DFT-LDA run on Sc7InN8 in C2/m finished: calculated band gap = 0.35 eV
GGA-PBEsol run on α-tantalum hemicarbide, -2% (0001) biaxial strain finished: density of states within about 0.2 eV of the Fermi level = 0.221 states/eV per atom, energy relative to the unstrained cell = 21.11 meV/atom, mean in-plane stress, positive in tension = -12.32 GPa
GGA-PBEsol run on Hf2WMo3N6 in P3m1, -0.8% uniaxial strain along [0001] finished: volume = 10.4 Å³/atom
GGA-PBE run on ZnMnSe2 in R3m finished: largest spin moment on one atom = 4.217 μB
rSCAN run on MoCrN in P4/nmm finished: density of states within about 0.2 eV of the Fermi level = 0.489 states/eV per atom
GGA-PBEsol run on rhodium ditelluride (RhTe2) in Pnnm, uniaxial strain ∥ [010]: -0.5% finished: lattice constant a = 5.410 Å, lattice constant b = 6.369 Å, lattice constant c = 4.074 Å, density = 8.472 g/cm³, mean distance to the nearest neighbour = 2.635 Å, shortest distance from Te to its first shell of neighbours = 2.635 Å; vs expt.: unstrained RhTe2 (pyrite, Pa-3): density = 8.89 g/cm³ (polycrystal, X-ray density from lattice parameter)
GW (G₀W₀@PBE) run on half-Heusler titanium nickel tin, +1.5% (001) biaxial strain finished: calculated band gap = 0.61 eV
PET-OMat-S+D3(BJ) (machine-learned potential) run on chalcopyrite copper indium diselenide, +0.75% (001) biaxial strain finished: lowest optical phonon at the zone centre (negative if imaginary) = 48.07 cm⁻¹
PBEsol+SOC run on La2PbHfO6 in R-3, at 3 GPa finished: mean electron effective mass = 1.65 m_e
GFN1-xTB (tight binding) run on silicon carbide (SiC) in P-6m2, +3.6% (0001) biaxial strain finished: mean electron effective mass = 0.36 m_e; vs expt.: unstrained SiC (alpha, wurtzite, P63mc): electron mass = 0.6 m_e (300 K)
MACE-MPA-0 (machine-learned potential) run on Bi4O4SeTe in C2/m finished: lowest optical phonon at the zone centre (negative if imaginary) = 11.43 cm⁻¹
PBE+U run on Na11Li3Ni2O9 in P1 finished: largest spin moment on one atom = 1.790 μB
GGA-PBE run on SrSnS3 in Pnma, uniaxial strain ∥ [100]: +1.5% finished: hole mass (harmonic mean over directions) = 0.847 m_e
PET-OMat-S (machine-learned potential) run on Nb3Sb in Pm-3n, uniaxial strain ∥ [001]: -0.8% finished: energy relative to the unstrained cell = 0.614 meV/atom, uniaxial stress, positive in tension = -1.210 GPa
DFT-LDA run on ScInO3 in P6_3/mmc finished: static dielectric constant = 15.8
r2SCAN meta-GGA run on Ni3SO6 in R3, cell parameters taken from Ni3SeO6 finished: largest spin moment on one atom = 1.654 μB
GGA-PBE run on Cd5S4Te in I-4m2 finished: volume = 27.9 Å³/atom
GGA-PBEsol run on BaCaHf2O6 in Amm2 finished: calculated smallest direct gap = 3.991 eV
PW91 run on CuSn2 in Cmmm, on the lattice of CuIn2 finished: calculated band gap = 0.00 eV
DFT-LDA run on MnCoAl2 in P4/mmm finished: density of states within about 0.2 eV of the Fermi level = 0.431 states/eV per atom, mean Fermi velocity = 3.930 10⁵ m/s, spin polarisation near the Fermi level = -3.32 %, largest spin moment on one atom = 2.267 μB
GGA-PBE run on C40 HfSn2, +1.2% (0001) biaxial strain (remark: doubtful) finished: energy relative to the unstrained cell = 4.126 meV/atom
GGA-PBEsol run on fcc titanium finished: longitudinal speed of sound in a polycrystal = 5.867 km/s, transverse speed of sound in a polycrystal = 2.792 km/s, elastic Debye temperature = 365.9 K; vs expt.: Ti (P63/mmc): transverse speed of sound = 3182 m/s, or 3.182 km/s (293 K); Ti (phase not stated): longitudinal speed of sound = 6070 m/s, or 6.07 km/s (polycrystal, 293 K, isotropic, unbounded solid); Ti (α, P63/mmc): Debye temperature = 420 K (calorimetric)
PET-OMAD-S (machine-learned potential) run on SnGe in Imm2, uniaxially strained by +3.6% along [010], zero transverse strain finished: energy relative to the unstrained cell = 9.116 meV/atom, uniaxial stress, positive in tension = 2.717 GPa
GGA-PBE run on La2MnAlO6 in P4/mmm, P = 5 GPa (remark: doubtful) finished: net magnetic moment = 0.35 μB/atom
HSEsol run on Sc2AlBiO6 in R3, +2% biaxial strain in the (0001) plane, other dimensions held finished: calculated smallest direct gap = 3.851 eV
r2SCAN meta-GGA run on PbMoO3 in Pm-3m, at 20 GPa finished: density of states within about 0.2 eV of the Fermi level = 0.355 states/eV per atom
r2SCAN+D3(BJ)-ATM run on Mg2Cd2CaZnSe6 in Cm finished: formation energy = -1.18 eV/atom
SCAN run on B11 TiCu finished: volume = 13.9 Å³/atom; vs expt.: volume = 14.22 Å³/atom (diffraction)
GGA-PBE run on aluminum antimonate (AlSbO4) in P3_121, cell parameters taken from AlAsO4 finished: mean distance to the nearest neighbour = 1.785 Å, mean distance from the Sb site to its 4 nearest neighbours = 1.888 Å
GGA-PBEsol run on Ga3Al2P5 in Imm2 (remark: doubtful) finished: mean electron effective mass = 0.35 m_e
PBE+D3(BJ) run on BiAsSe2Te in R3m finished: elastic constant C13 = 27.77 GPa, elastic constant C33 = 51.16 GPa, elastic constant C44 = 35.54 GPa, Poisson's ratio (Hill average) = 0.238
SevenNet-0 (machine-learned potential) run on KNaTa2O6 in P4/mmm finished: shear modulus (Hill average) = 105.9 GPa, Young's modulus (Hill average) = 267.8 GPa, elastic constant C11 = 409.2 GPa, elastic constant C12 = 80.99 GPa, elastic constant C13 = 77.97 GPa, elastic constant C33 = 410.1 GPa